Simulation summary

* (1 0 0)-oriented β-gallium oxide surface, 17.9 Å film: GLLB-SC calculated E_gap 4.60 eV; vs experimental value: bulk Ga2O3 (β, C2/m): optical gap 4.7 eV (single crystal, (100) face, UV transmission)
* silver tetrafluoroaurate (AgAuF4) in #140: DFT-HSE06 calculated E_gap 2.46 eV
* Na3Li3CdBr8 in #12: PBE+D3(BJ) calculated E_gap 3.39 eV
* GaAlAs2 in #156: HSE06@PBE calculated E_gap 1.49 eV
* (1 0 0)-oriented YSc2InN4 surface in #139, 7.0 Å film: DFT (LDA) calculated E_gap 0.96 eV
* (1 1 1)-oriented L12 Zr3Al surface, 5.1 Å film: DFT-PBE calculated E_gap 0.00 eV; vs experimental value: bulk Zr3Al (Pm-3m): band gap 0 eV (a metal, no gap)
* MgZnO2 in Pmc21, (010) surface, 11.2 Å film: optB88-vdW calculated E_gap 1.89 eV; vs experimental value: Mg0.5Zn0.5O (alloy): band gap 4.5 eV (film, metastable solid solution)
* HfZr3Se8 in P-3m1, sheet, 3 layers: rev-vdW-DF2 calculated E_gap 0.24 eV
* (0 0 1)-oriented cubic ruthenium diselenide surface, 8.9 Å film: HSE06@PBE calculated E_gap 1.37 eV; vs experimental value: bulk RuSe2 (Pa-3): band gap 0.9 eV
* Ge3Si3N8 in #44: DFT-r2SCAN calculated E_gap 2.69 eV
* orthorhombic MgGeN2 in Pna21, (100) surface, 13.9 Å film: HSE06@PBE calculated E_gap 2.55 eV; vs experimental value: MgGeN2 (Pna21): band gap 4.28 eV (film, optical transmittance)
* NiAs-type CrSb in P63/mmc: DFT-r2SCAN calculated E_gap 0.00 eV; vs experimental value: band gap 0 eV (a metal, no gap)
* HfZrSi2O8 in I-4m2: DFT-HSE06 calculated E_gap 6.65 eV
* wurtzite GaP in P63mc, (11-20) surface, 5.8 Å film: HSE06@PBE calculated E_gap 1.81 eV; vs experimental value: GaP (P63mc): band gap 2.19 eV (nanostructure, film, 10 K, photoluminescence excitation)
* 2H-tungsten ditelluride in #194, ultrathin sheet, 3 layers: HSE06@PBE calculated E_gap 1.36 eV; vs experimental value: WTe2 (6-layer polytype, Pmn21): band gap 0.03 eV (film, doped, 2 layers, 10 K, ARPES)
* Na4SeSO8 in #22: DFT-PBE calculated E_gap 3.52 eV
* (11-20)-oriented Pb4SnS2Te3 surface in #166, 8.8 Å film: HSE03 calculated E_gap 1.40 eV
* rock-salt lead sulfide: rSCAN calculated E_gap 0.66 eV; vs experimental value: band gap 0.4 eV (298 K)
* RbAuS, thin (100)-oriented layer, about 10 Å thick, with Tl for the outermost Au: DFT-HSE06 calculated E_gap 0.77 eV
* LaPd3Pt2 in #191: DFT-PBE calculated E_gap 0.00 eV
* TiMoS4 in #8, ultrathin sheet, 1 layer: r2SCAN+rVV10 calculated E_gap 0.00 eV
* (1 1 0)-oriented NaLiSe surface in #216, 4.6 Å film: SCAN (remark: doubtful: the cells may differ in a second way, such as a distortion that only some of them made, so their differences needn't come from the stated change) calculated E_gap 2.87 eV
* MgZnSiO4 in #24: DFT-PBEsol calculated E_gap 3.43 eV
* (0 1 0)-oriented SnSi5 surface in #44, 5.9 Å film, hydrogen-capped: DFT-PBEsol calculated E_gap 1.05 eV